With BLYP+D3(BJ), we obtain for InAlN2 [R-3m] (at 7.5 GPa) a computed direct gap E$_{g}$,dir of 2.470 eV. In experiments on Al0.5In0.5N (alloy, wurtzite, P63mc), the optical gap is 2.56 eV (film, sputtered on sapphire, degenerate n-type 10^20-10^21 cm-3, Burstein-Moss shifted).
With hybrid DFT (HSE06), we obtain for rubidium orthovanadate [P-43m] a computed direct gap E$_{g}$,dir of 3.812 eV.
With HSEsol, we obtain for InGa$_{4}$AlSb$_{6}$ [P3m1] (-4.5% axial strain along [11-20] at fixed cross-section) a computed direct gap E$_{g}$,dir of 0.361 eV.
Calculations on MgPb4SSe4 [R3m] with hybrid DFT (HSE06) yield a computed direct gap E$_{g}$,dir of 1.720 eV and a reciprocal of the direction-averaged inverse hole effective mass of 0.783 m₀.
With hybrid DFT (HSE06), we obtain for In$_{5}$As$_{4}$Sb [I-4] (sheared by +2.4% between the [001] and [110] axes) a computed direct gap E$_{g}$,dir of 0.248 eV, an energy difference ΔE with respect to the unstrained lattice of 2.265 meV atom⁻¹ and a shear stress of 0.997 GPa.
Calculations on LaMoN$_{3}$ [Pmc2$_{1}$] with DD-RSH-CAM+SOC yield a computed direct gap E$_{g}$,dir of 2.191 eV.
Calculations on Mg$_{3}$Cd$_{2}$ZnS$_{6}$ [P3m1] with DFT (LDA) yield a computed direct gap E$_{g}$,dir of 1.484 eV.
Calculations on CsRbSbF$_{5}$ [Amm2] (-1.6% (100) biaxial strain) with DFT (r2SCAN) yield a computed direct gap E$_{g}$,dir of 5.431 eV.
Calculations on 4H-zinc(II) sulfide [P6$_{3}$mc] (+2.4% axial strain along [11-20] at fixed cross-section) with B1WC yield a computed direct gap E$_{g}$,dir of 3.104 eV. In the lab, unstrained ZnS (4H, P63mc) shows a band gap of 3.85 eV.
With WC, we obtain for CsCaLaBr$_{6}$ [P312] a computed direct gap E$_{g}$,dir of 4.101 eV.
Calculations on α-platinum(IV) oxide [P6$_{3}$mc] (+2% (0001) biaxial strain) with HLE16 yield a computed direct gap E$_{g}$,dir of 1.912 eV.
Calculations on Rb$_{2}$AuCuSe$_{2}$ [C2/m] (+2% axial strain along [100] at fixed cross-section) with r²SCAN+D3(BJ) yield a computed direct gap E$_{g}$,dir of 1.716 eV.
Calculations on LuBi$_{2}$O$_{4}$Cl [P4/mmm] with hybrid DFT (HSE06) yield a computed direct gap E$_{g}$,dir of 2.836 eV.
Calculations on InAl$_{3}$P$_{2}$As$_{2}$ [P-4m2] (+2% uniaxial deformation along [110]) with DD-RSH-CAM yield a computed direct gap E$_{g}$,dir of 1.985 eV.
Calculations on GeSSe [P3m1] with HSE06+D3(BJ) (remark: doubtful) yield a computed direct gap E$_{g}$,dir of 1.039 eV.
Calculations on NaLiTeO$_{4}$ [I-4] (+2.4% uniaxial deformation along [110]) with DFT (r2SCAN) yield a computed direct gap E$_{g}$,dir of 3.707 eV.
Calculations on zinc-blende boron phosphide (-2.4% uniaxial deformation along [001]) with DFT (LDA) yield a computed direct gap E$_{g}$,dir of 3.126 eV. As measured, BP (F-43m) has a smallest direct gap of 4.25 eV (film, photo- and electroreflectance).
With evGW0@r²SCAN, we obtain for CsYIn2Br6 [R3] a computed direct gap E$_{g}$,dir of 5.526 eV.
With HSE06@PBE, we obtain for RbYS2 [R-3m] (at 2 GPa) a computed direct gap E$_{g}$,dir of 3.952 eV.
With hybrid DFT (HSE06), we obtain for cinnabar CdTe [P3121] (+2.4% biaxial strain in the (10-10) plane) a computed direct gap E$_{g}$,dir of 1.093 eV. Experiment gives unstrained CdTe (F-43m) a band gap of 1.45 eV (bulk).
Calculations on Sc$_{4}$In$_{3}$GaO$_{12}$ [P-1] with DD-RSH-CAM yield a computed direct gap E$_{g}$,dir of 5.753 eV.
Calculations on CdZn$_{4}$Te$_{5}$ [P3m1] (+2% (0001) biaxial strain) with r²SCAN+rVV10 yield a computed direct gap E$_{g}$,dir of 1.412 eV.
With DFT-PBEsol, we obtain for LiZnAsO$_{4}$ [I-4] (keeping the LiZnPO$_{4}$ lattice) a computed direct gap E$_{g}$,dir of 3.406 eV.
With hybrid DFT (HSE06), we obtain for strontium metavanadate [C2/m] (+0.8% (010) biaxial strain) a computed direct gap E$_{g}$,dir of 4.226 eV.
With hybrid DFT (HSE06), we obtain for TlLaTe$_{2}$ [R3m] (keeping the KLaTe$_{2}$ lattice) a computed direct gap E$_{g}$,dir of 2.532 eV.
With hybrid DFT (HSE06), we obtain for SrBiBS$_{4}$ [C2/m] (+1.2% (100) biaxial strain) a computed direct gap E$_{g}$,dir of 2.732 eV.
With GW (G0W0@r²SCAN), we obtain for Cs$_{3}$KAg$_{4}$O$_{4}$ [P1] a computed direct gap E$_{g}$,dir of 2.871 eV.
Calculations on K$_{2}$ZnGeCl$_{6}$ [R3] with HISS yield a computed direct gap E$_{g}$,dir of 5.368 eV.
Calculations on NaSnN [P63mc] with r²SCAN+rVV10 yield a computed direct gap E$_{g}$,dir of 1.792 eV.
With RS-DDH, we obtain for Mg$_{4}$SnSiO$_{8}$ [P3m1] a computed direct gap E$_{g}$,dir of 6.262 eV.
Calculations on Ba$_{2}$MgCaSe$_{4}$ [P2/m] with AM05 yield a computed direct gap E$_{g}$,dir of 1.768 eV.
With optB88-vdW, we obtain for TiP2O6F2 [P-3m1] (+1.5% biaxial strain in the (0001) plane, other dimensions held) a computed direct gap E$_{g}$,dir of 2.290 eV.